Calculated properties

## tetragonal Al2YLaO6 (I-42m)
SevenNet-0 (machine-learned potential) results
cell volume per atom: 10.8 Å^3/atom

## rhombohedral HfSiC2 (R3m)
PET-OMat-S (machine-learned potential) results
cell volume per atom: 13.3 Å^3/atom

## rhombohedral PtCo3Si4 (R3)
GFN1-xTB (tight binding) results
cell volume per atom: 12.6 Å^3/atom

## trigonal Al3As2P (P3m1)
DFT (LDA) results
cell volume per atom: 21.6 Å^3/atom

## Zr2TiO6 (P-3m1), at 6 GPa
PET-MAD-S 1.6+D3(BJ) (machine-learned potential) results
cell volume per atom: 10.1 Å^3/atom

## ZnIn2GeO6 (P-6m2)
DFT (PBEsol) results
cell volume per atom: 12.0 Å^3/atom

## monoclinic Zn3SnO4 (Cm)
DFT (PBEsol) results
cell volume per atom: 13.1 Å^3/atom

## zincblende mercury selenide
DFT (LDA) results
cell volume per atom: 28.1 Å^3/atom
experiment: volume 28.07 Å³/atom (diffraction)